## Tl4As2S5 [Cm]
HSE results
calculated Eg^dir: 1.92 eV

## Ti3GaC [Pm-3m], (100) surface
GGA-PBEsol results
E_surf: 2.08 J/m^2

## Ca4ZrTi3O12 [P-1]
HSE results
calculated band-gap energy: 3.99 eV

## (10-14)-oriented rhombohedral AgSbTe2 surface
the study of adsorption in BEEF-vdW (on RPBE's structures) results
σ_BEEF-vdW(ΔE_ads(O)): 0.20 eV

## CaY2O4 [Fd-3m]
DD-r2SCANH with spin-orbit coupling results
bandgap difference (lowest direct − fundamental, DD-r2SCANH): 0.10 eV

## Mg2Ga2SeS4 [P-3m1]
DD-RSH-CAM with spin-orbit coupling results
calculated band-gap energy: 1.73 eV

## (01-12)-oriented La2Au17 surface [R-3m]
r²SCAN results
vacuum work function: 4.63 eV

## (111)-oriented Ca4Fe9O17 surface [P1]
r2SCAN+U+rVV10 results
E_surf: 1.19 J/m^2

## CaMg4Zn [P63/mmc]
r²SCAN results
modulus of rigidity (G): 29 GPa
Young's modulus E: 69 GPa

## Lu3Co11B4 [P6/mmm]
r²SCAN results
calculated band-gap energy: 0.00 eV

## (SF6)7(AsF6) [Im-3m]
rev-vdW-DF2 results
remark: the magnetic order is undecided
magnetization M: 0.02 μB/atom

## K6MgO4 [P6_3mc]
HSE results
formation energy: -1.32 eV per atom

## Zr2AgCd [P4/mmm]
r²SCAN results
formation energy: -0.06 eV per atom

## Ba3Sc2O5F2 [I4/mmm], V_O⁰, O-rich regime
r²SCAN results
energy of formation: 6.87 eV

## NiPtO2 [R-3m], V_O⁰, O-rich regime
r²SCAN results
energy of formation: 2.99 eV

## Ba3Bi2RuO9 [P-1], (01-1) surface
the study of adsorption in HSE06+D4 (starting from r2SCAN's structures) results
HSE06-D4 adsorption energy of OH: 0.794 eV

## Tl4Mo5O17 [P-1]
r²SCAN results
modulus of rigidity (G): 8 GPa
Young's modulus E: 23 GPa

## cubic Y2O3
r2SCAN+U+rVV10 results
mean atomic volume: 14.8 Å3/atom
measured: volume = 15.07 Å³/atom (298 K, diffraction)

## Bi2TeS2 [R3m]
vdW-DF3-opt2 results
magnetization M: 0.00 μB/atom

## MgS [F-43m], Ag on Mg's site
the study of a defect in HSE06 (with r2SCAN's lattice and size correction) results
donor level below the CBM (HSE06): 3.99 eV
HSE06 defect acceptor level above the VBM: 1.38 eV
ionisation energy of the defect's deepest level with respect to the nearer band edge (HSE06): 1.38 eV

## Co2VSi [Fm-3m]
r²SCAN results
formation energy: -0.47 eV per atom

## Sr15CaSc32O64 [Fmm2]
r²SCAN results
formation energy: -3.62 eV per atom

## ZrSI [Cmcm]
r2SCAN+rVV10 results
magnetization M: 0.00 μB/atom

## Pb15Zr16VO48 [P1]
r²SCAN results
mass density: 7.69 g/cm^3
E_coh per atom: 6.14 eV per atom

## Ge2Te3 [P-31m]
r2SCAN+D4 results
exfoliation energy: 18.5 meV Å⁻²
exfoliation energy excluding the vdW contribution: 6.82 meV Å⁻²

## InAl2N3 [Cmc2_1]
r²SCAN results
modulus of rigidity (G): 104 GPa
Young's modulus E: 262 GPa

## BiInO3 [Pna21], (110) surface
r²SCAN results
E_surf: 0.85 J/m^2

## NbSe5 [Cmcm]
r2SCAN+D4 results
interlayer sliding barrier: 3.21 meV Å⁻²
sliding barrier ΔE_slide (larger value if there are two inequivalent gaps): 3.21 meV Å⁻²

## In7AlSb8 [F-43m], C_Sb
a hydrogen-like model (on r2SCAN+rVV10's band mass) results
remark: a hydrogen-like estimate
energy depth of the deepest C-related level: 0.03 eV
carbon acceptor depth relative to the valence band edge: 0.03 eV

## Pd2In [Pnma]
r²SCAN results
lowest antisite pair formation energy: 1.32 eV

## ZrIrSi [Pnma]
r²SCAN results
formation energy: -1.20 eV per atom

## Ca2InPN4 [Pmn21]
a calculation of effective masses (r2SCAN on HSE06's structure, without spin-orbit coupling) results
splitting between the spin-up and spin-down conduction band minima: 0.00 eV
splitting between the lowest and next conduction bands at the conduction band minimum: 1.45 eV
minimum energy spacing between the highest and second-highest valence bands near the band edge: 0.01 eV
effective hole mass mh* along the direction of smallest mass: 1.71 mₑ
largest principal effective mass of holes: 10.88 mₑ
depth of the highest opposite-spin valence state below the valence band maximum: 0.00 eV